{"formula": "NaPd3O4", "sg": "Pm-3n", "xc": "GGA-PBE", "bulk modulus [GPa]": 162}
{"formula": "orthorhombic Ti3BeBO", "sg": "Cmcm", "xc": "GGA-PBE", "bulk modulus [GPa]": 181}
{"formula": "cubic Lu3HgN", "sg": "Pm-3m", "xc": "r2SCAN meta-GGA", "bulk modulus [GPa]": 108}
{"formula": "NaNbB4", "sg": "Cmmm", "xc": "GGA-PBE", "bulk modulus [GPa]": 160}
{"formula": "orthorhombic TbCoBeSi", "sg": "Cmcm", "xc": "GGA-PBE", "bulk modulus [GPa]": 116}
{"formula": "tetragonal rubidium tetrafluoroferrate(III) (RbFeF4)", "sg": "P4/mmm", "xc": "r2SCAN meta-GGA", "bulk modulus [GPa]": 55}
{"formula": "VCoPt", "sg": "Imm2", "xc": "r2SCAN meta-GGA", "bulk modulus [GPa]": 211}
{"formula": "cryolite-type sodium yttrium chloride", "xc": "r2SCAN meta-GGA", "bulk modulus [GPa]": 22}
{"formula": "Co2Ge3S3", "sg": "R-3", "xc": "GGA-PBE", "bulk modulus [GPa]": 105}
{"formula": "rhombohedral LiCo(CO3)2", "sg": "R-3", "xc": "r2SCAN meta-GGA", "bulk modulus [GPa]": 95}
{"formula": "NdIr2B2", "sg": "Fddd", "xc": "GGA-PBE", "bulk modulus [GPa]": 193}
{"formula": "rhombohedral NiHfF6", "sg": "R-3", "xc": "r2SCAN+U", "bulk modulus [GPa]": 15}
{"formula": "orthorhombic W2MoReB4", "sg": "Pmm2", "xc": "r2SCAN meta-GGA", "bulk modulus [GPa]": 347}
{"formula": "tetragonal Hf2TaW2C5", "sg": "I4/mmm", "xc": "r2SCAN meta-GGA", "bulk modulus [GPa]": 312}
{"formula": "orthorhombic WNi2Ir", "sg": "Cmcm", "xc": "r2SCAN meta-GGA", "bulk modulus [GPa]": 298}
{"formula": "tetragonal YFeSi", "sg": "P4/nmm", "case": "NM calculation", "xc": "r2SCAN meta-GGA", "bulk modulus [GPa]": 101}
{"formula": "rhombohedral SrCr(BO3)2", "sg": "R-3", "xc": "r2SCAN+rVV10", "bulk modulus [GPa]": 126}
{"formula": "orthorhombic zirconium cobalt (ZrCo)", "sg": "Cmcm", "expt.": "ZrCo (Pm-3m): bulk modulus 140 GPa (polycrystal, 296 K, ultrasonic)", "xc": "r2SCAN meta-GGA", "bulk modulus [GPa]": 128}
{"formula": "orthorhombic Hg3IBr5", "sg": "Cmc2_1", "xc": "r2SCAN+rVV10", "bulk modulus [GPa]": 12}
{"formula": "hexagonal hafnium monoxide (HfO)", "sg": "P-62m", "xc": "r2SCAN meta-GGA", "bulk modulus [GPa]": 225}
{"formula": "monoclinic TlHgO", "sg": "C2/m", "xc": "r2SCAN+rVV10", "bulk modulus [GPa]": 28}
{"formula": "tetragonal HfVGe", "sg": "I4/mmm", "xc": "r2SCAN meta-GGA", "bulk modulus [GPa]": 165}
{"formula": "α-thorium dicarbide", "sg": "C2/c", "xc": "r2SCAN meta-GGA", "bulk modulus [GPa]": 123}
{"formula": "cubic Th2Ru6BC", "sg": "Fm-3m", "case": "NM calculation", "xc": "r2SCAN meta-GGA", "bulk modulus [GPa]": 226}